Calculations on Cd₃Mg₃S₅Se (No. 156) with GGA-PBEsol (remark: without LO-TO splitting) yield a highest phonon wavenumber at q = 0 (without LO–TO splitting) of 387 cm-1.
With GGA-PBEsol, we obtain for rock salt scandium nitride (remark: without LO-TO splitting) a highest phonon wavenumber at q = 0 (without LO–TO splitting) of 304 cm-1. When ScN (Fm-3m) is measured, the highest zone-centre phonon is 340.7 cm⁻¹ (film, spectroscopic ellipsometry).
With GGA-PBE, we obtain for VTaSi₂ (No. 47) (remark: without LO-TO splitting) a highest phonon wavenumber at q = 0 (without LO–TO splitting) of 411 cm-1.
With GGA-PBEsol, we obtain for Mg₄TiSiO₈ (No. 216) (remark: without LO-TO splitting) a highest phonon wavenumber at q = 0 (without LO–TO splitting) of 802 cm-1.
Calculations on ordered WS₀.₅Se₀.₇₅Te₀.₇₅ (No. 156) with rVV10 (remark: without LO-TO splitting) yield a highest phonon wavenumber at q = 0 (without LO–TO splitting) of 376 cm-1.
With GGA-PBE, we obtain for ordered InGa₀.₅Al₀.₅O₃ (No. 187) (remark: without LO-TO splitting) a highest phonon wavenumber at q = 0 (without LO–TO splitting) of 693 cm-1.
Calculations on LiAg₇ (No. 225) with GFN1-xTB (tight binding) (remark: without LO-TO splitting) yield a highest phonon wavenumber at q = 0 (without LO–TO splitting) of 210 cm-1.
With PET-OMat-S (machine-learned potential), we obtain for Cu2NCl (P3m1) (remark: without LO-TO splitting) a highest phonon wavenumber at q = 0 (without LO–TO splitting) of 543 cm-1.
Calculations on TiMo (No. 65) (uniaxially strained by -1.6% along [010]) with GGA-PBE (remark: without LO-TO splitting) yield a highest phonon wavenumber at q = 0 (without LO–TO splitting) of 230 cm-1.
With GGA-PBEsol, we obtain for Pb2ZrTiO6 (P4mm) (+2.4% biaxial strain in the (001) plane, other dimensions held) (remark: without LO-TO splitting) a highest phonon wavenumber at q = 0 (without LO–TO splitting) of 785 cm-1.
Calculations on Si2GeSn (P-4m2) (-2% uniaxial strain along [001]) with MACE-MPA-0 (machine-learned potential) (remark: without LO-TO splitting) yield a highest phonon wavenumber at q = 0 (without LO–TO splitting) of 319 cm-1.
Calculations on NbC (P-6m2) with PET-OMat-S (machine-learned potential) (remark: without LO-TO splitting) yield a highest phonon wavenumber at q = 0 (without LO–TO splitting) of 448 cm-1. Measurements on NbC (Fm-3m) find a zone-centre TO phonon of 17 THz (zone-centre optical mode, TO and LO not distinguished).
With SevenNet-0+D3(BJ) (machine-learned potential), we obtain for ordered In₀.₅Al₀.₅P₀.₅As₀.₅ (No. 156) (-1% biaxial strain parallel to (0001)) (remark: without LO-TO splitting) a highest phonon wavenumber at q = 0 (without LO–TO splitting) of 400 cm-1.
Calculations on GaInAsBi (P3m1) with PBE+D3 (remark: without LO-TO splitting) yield a highest phonon wavenumber at q = 0 (without LO–TO splitting) of 230 cm-1.
Calculations on ThGa₂ (No. 191) (-0.75% biaxial strain parallel to (0001)) with r²SCAN (remark: without LO-TO splitting) yield a highest phonon wavenumber at q = 0 (without LO–TO splitting) of 275 cm-1.
Calculations on ordered In₀.₅Sc₀.₅N (No. 115) with PET-OMAD-S (machine-learned potential) (remark: without LO-TO splitting) yield a highest phonon wavenumber at q = 0 (without LO–TO splitting) of 585 cm-1.